First-principles data

crystal	space group	case	method	remark	maximum zone-center phonon frequency (no LO-TO splitting) [1/cm]	observed
Nb2Co3Cu	R-3m	-	HSE06 hybrid DFT	without LO-TO splitting	406	-
Pt2SrSiGe	I4mm, tetragonal	-	MACE-MPA-0 (machine-learned potential)	without LO-TO splitting	264	-
GaMo2C	R-3m, rhombohedral	-	HSE06 hybrid DFT	without LO-TO splitting	649	-
SnAuNi	F-43m, cubic	-	SevenNet-0 (machine-learned potential)	without LO-TO splitting	152	-
MgHg2ZnTe4	I-4	-	vdW-DF-C09	without LO-TO splitting	266	-
Ti5Sb	Cmmm, orthorhombic	-	MACE-MPA-0 (machine-learned potential)	doubtful: it relaxed to a cell whose proportions differ from the given one's by over 8%; without LO-TO splitting	209	-
Al2GaAu2	Cmc21, orthorhombic	-	SevenNet-l3i5 (machine-learned potential)	doubtful: it relaxed to a cell whose proportions differ from the given one's by over 8%; without LO-TO splitting	269	-
La5Nb2O12	C2/m	-	MACE-MPA-0 (machine-learned potential)	without LO-TO splitting	615	-
Pb2Ru2Sr	I4/mmm, tetragonal	-	DFT (PBEsol)	without LO-TO splitting	204	-
CClN	R3m, rhombohedral	-	SevenNet-0+D3(BJ) (machine-learned potential)	without LO-TO splitting	2276	CClN (Pmmn): highest zone-centre phonon = 2210 cm⁻¹ (polycrystal, 78 K, Raman)
Ni4Pt	Immm, orthorhombic	-	EAM (force field)	without LO-TO splitting	296	-
HgAgPS2O2	C2, monoclinic	-	SG4	without LO-TO splitting	1093	-
Rb2TeCl4Br2	I4/mmm	-	PET-OMAD-S (machine-learned potential)	without LO-TO splitting	270	-
Zr3Ni2Cu	P4/mmm	-	SevenNet-0 (machine-learned potential)	without LO-TO splitting	150	-
Rb2NaMnH6	P-3m1	-	SevenNet-0 (machine-learned potential)	without LO-TO splitting	2194	-
OsO2F4	P61, hexagonal	(0001) in-plane biaxial strain of +1.5%, no out-of-plane cell relaxation	PET-OMAD-S+D3(BJ) (machine-learned potential)	without LO-TO splitting	1005	-
HfNiGe	P-62m	-	PET-OMat-S (machine-learned potential)	without LO-TO splitting	253	-
PbSiTeO6	P-6c2, hexagonal	-	DFT (PBEsol)	without LO-TO splitting	780	-
Y3ScBi4O12	Pm	-	DFT (PBEsol)	without LO-TO splitting	593	-
Ag3Ir2Sc3	P-62m, hexagonal	-	HSE06 hybrid DFT	without LO-TO splitting	283	-
USrBa2O6	R-3, rhombohedral	-	PBEsol+U+D4	without LO-TO splitting	725	-
IrCuCdGa	I-4m2	-	PET-MAD-S 1.6 (machine-learned potential)	without LO-TO splitting	195	-
C16H8N2	P-1, triclinic	P = 2 GPa	rVV10	without LO-TO splitting	3147	-
Mn2NiZnC	P4/mmm	-	DFT (PBEsol)	without LO-TO splitting	695	-
Mo4Ta2Nb3	P-3m1, trigonal	-	DFT (PBEsol)	without LO-TO splitting	247	-
Ba2AlBi5	I4mm	-	PET-OMat-S (machine-learned potential)	without LO-TO splitting	173	-
tetragonal CsO2	I4/mmm, tetragonal	-1.2% isotropic strain within the (001) plane	DFT (PBEsol)	without LO-TO splitting	1189	unstrained CsO2 (I4/mmm): highest zone-centre phonon = 1134 cm⁻¹ (powder, 295 K, Raman)
NiRu5W2	Amm2, orthorhombic	-	PET-OMat-S (machine-learned potential)	without LO-TO splitting	257	-
Cu6PtNb2Ti	P4mm, tetragonal	-	PET-OMat-S (machine-learned potential)	without LO-TO splitting	248	-
ordered Ba0.5Sr0.5FeO3	P4/mmm, tetragonal	-	PET-OMat-S (machine-learned potential)	without LO-TO splitting	478	-
C14H16Cu2N8S4	P-1	at 0.5 GPa	rVV10	without LO-TO splitting	3471	-
MgHg3S2Se2	R3m	-	r2SCAN meta-GGA	without LO-TO splitting	297	-